Computed values

At the r²SCAN level, the (100) surface of Ba2NiB2O6 in C2/m (12.3 Å film) shows a maximum atom-resolved spin moment of 1.729 μB.
At the HSE06 level, Mo_Ta in orthorhombic Bi3TaO7 in C2221, No. 20 (1 out of 4) (remark: doubtful) shows a calculated maximum bandgap in the neighbourhood of the Fermi energy of 1.714 eV.
At the MS1 level, a neutral S interstitial in ZrMoS4 in P-3m1 (48-atom cell) (remark: doubtful: the cells may differ in a second way, such as a distortion that only some of them made, so their differences needn't come from the stated change) shows a DOS within ~0.4 eV of EF of 0.264 states/eV per atom.
At the HSE06 level, triclinic Pb2Bi2AsPO10 in P1, No. 1 shows a density ρ of 7.022 g/cc, a ⟨dNN⟩ of 1.830 Å, an a-axis length of 6.061 Å, a unit-cell parameter b of 7.082 Å, a unit cell dimension c of 7.080 Å and an average distance from P to its 4 nearest neighbors of 1.545 Å.
At the r2SCAN+D4+SOC level, Te_Se (3-fold site) in monoclinic Se2Cl in C2/m, No. 12 (1 out of 24) (remark: doubtful: it includes the strain energy of another functional's geometry) shows an energy of substitution of -0.23 eV.
At the r²SCAN level, a neutral Cd vacancy (next to 1 Se and 3 Te) in Cd4Zn3Se2Te5 in R3m (42-atom cell, from the pure elements) shows an E_f of 2.56 eV.
At the HSE06 level, triclinic HgTl4S2 in P-1, No. 2 shows a calculated Eg^dir of 1.530 eV.
At the r²SCAN level, a (11-20)-oriented surface of rhombohedral ordered Sn0.4Ge0.6Se0.4Te0.6 in R3m, No. 160 (6.3 Å thick) shows a conduction band minimum below the vacuum level of 4.22 eV.
At the r2SCAN+D3(BJ)-ATM level, H_O (5-fold site) in hexagonal BaAl2O4 in P6322, No. 182 (1 out of 24) shows a total magnetic moment per cell of 1 μB and a maximum atom-resolved spin moment of 0.029 μB.
According to PBEsol, the (100) surface of K2ZnF4 in I4/mmm (10.2 Å film) has a conduction band minimum below the vacuum level of 1.65 eV.
At the PBE0@PBE level, a (001)-oriented surface of wolframite-type MgWO4 in P2/c, No. 13 (9.9 Å thick) shows a calculated Eg^dir of 5.872 eV. Experiment gives bulk MgWO4 (wolframite, monoclinic, P2/c) a band gap of 4.06 eV.
At the r²SCAN level, a (110)-oriented surface of orthorhombic Rh2ZnB in Cmcm, No. 63 (11.2 Å thick) shows a ⟨dNN⟩ of 2.203 Å, a film thickness measured between the outermost atomic centers of 10.17 Å and a minimum nearest-neighbour distance of 2.010 Å.
According to rVV10, monoclinic TaSn3SSe7 in Pm, No. 6 has a V/N of 26.4 Å3/atom.
At the HISS level, a (100)-oriented surface of orthorhombic LaGe in Cmcm, No. 63 (11.3 Å thick) shows a DOS within ~0.2 eV of EF of 0.579 states/eV per atom.
According to PBEsol, Ge substituting for Al (4-fold site) in SrAg2Al2 in Cmme (1 in 12) has an energy of substitution of -0.03 eV.
At the PBEsol level, neutral H_i in orthorhombic ordered In0.8Ga0.2N in Imm2, No. 44 (30-atom simulation cell, with respect to the elemental phases) shows an E_f of 0.47 eV.
At the TM level, O substituting for N (site 3 of 3) in Ti4Nb2CN5 in C2/m (1 in 15) (remark: doubtful: it includes the strain energy of another functional's geometry) shows an energy of substitution of -1.71 eV.
According to r²SCAN, P_Si (site 2 of 4) in orthorhombic ordered Ge0.6Si0.4 in Imm2, No. 44 (1 out of 20) has an a-axis length of 3.935 Å, a unit-cell parameter b of 3.936 Å, a unit cell dimension c of 27.84 Å, an average nearest-neighbor distance at the 4-coordinate dopant site of 2.411 Å and a relative change in volume per atom of -0.286 %.
At the rev-vdW-DF2 level, a (110)-oriented surface of tetragonal Sc4Pd5Ag in P4/mmm, No. 123 (4.7 Å thick) shows a calculated energy gap of 0.00 eV.
At the r²SCAN level, Ga_Sn in rhombohedral Sr4SnO6 in R-3c, No. 167 (1 out of 4) shows an energy of substitution of 1.75 eV.
According to PBEsol, tetragonal Pb3SnSe4 in P4/mmm, No. 123 has a V/N of 27.9 Å3/atom.
According to HISS, a (101)-oriented surface of tetragonal ThP2S6 in P42/m, No. 84 (11.3 Å thick) has a VBM depth below vacuum of 7.41 eV.
According to r²SCAN, the (11-20) surface of Ti2SnN in R3m (6.1 Å film) has a γ_surf of 1.59 J/m^2.
According to AM05, Sn_In (site 2 of 3) in monoclinic In3GaAl2As6 in Cm, No. 8 (1 out of 9) (remark: doubtful: it includes the strain energy of another functional's geometry) has an energy of substitution of 0.93 eV.
According to r²SCAN, neutral V_O in tetragonal Ba7BiSb2O2 in I4/mmm, No. 139 (24-atom supercell) has an average outward displacement of the defect's nearest neighbors of 0.090 Å and a maximum host-atom displacement of 0.203 Å.
At the r²SCAN level, the (100) surface of TiRuAgAl in I-4m2 (5.6 Å film) shows an E_vac − EF of 4.40 eV.
At the r2SCAN+rVV10 level, the (100) surface of InAlPAs in Pmn21 (10.2 Å film) shows a calculated Eg^dir of 1.399 eV.
According to r²SCAN, Te_Sb in triclinic Ge2SbS3 in P-1, No. 2 (1 out of 6) (remark: doubtful: it includes the strain energy of another functional's geometry) has an energy of substitution of 0.59 eV.
At the PET-OMat-S+D3(BJ) (machine-learned potential) level, CdMg2HgS3Se in Amm2 shows a compression modulus of 56 GPa.
According to HSE06, hexagonal W2Ru3Ir3 in P-6m2, No. 187 has a DOS within ~0.4 eV of EF of 0.327 states/eV per atom.
According to PBEsol, a (110)-oriented surface of orthorhombic HfTi2AlN in Cmcm, No. 63 (6.0 Å thick) has a DOS within ~0.2 eV of EF of 1.204 states/eV per atom.
At the HSE06 level, Pb_Al (next to 2 As and 2 P) in monoclinic Ga4Al2P3As3 in Pm, No. 6 (1 out of 4) shows a calculated maximum bandgap in the neighbourhood of the Fermi energy of 0.620 eV and a calculated HOMO-LUMO gap of 0.000 eV.